Calculated properties

1. Ba3Dy4O9 [P3]: r²SCAN (remark: 4f levels left out) computed band gap 4.1 eV
2. NiMn2(BO3)2 [Pnnm]: r2SCAN+U energy of formation -2.2 eV/atom
3. lithium tungstate [R-3]: DD-r2SCANH with spin-orbit coupling computed band gap 9.1 eV; vs measured: optical gap 3.5 eV (indirect allowed Tauc fit, UV-Vis Kubelka-Munk Tauc plot)
4. LiMn3O4 [C2/m]: r2SCAN+U density 4.86 g/cm³, energy above competing phases 29 meV/atom, states at Fermi level 0.15 per eV per atom
5. Cs2WBr6 [P4/mmm]: r2SCAN+rVV10 volume 33 Å³/atom; vs measured: Cs2WBr6 (Fm-3m): volume 34.34 Å³/atom (diffraction)
6. K2WBr6 [I4/m]: r2SCAN+U computed band gap 1.6 eV
7. potassium yttrium tetrafluoride [I41/amd]: HSE computed least direct gap 9.35 eV
8. Y2PtTl [Fm-3m]: r²SCAN energy of formation -0.8 eV/atom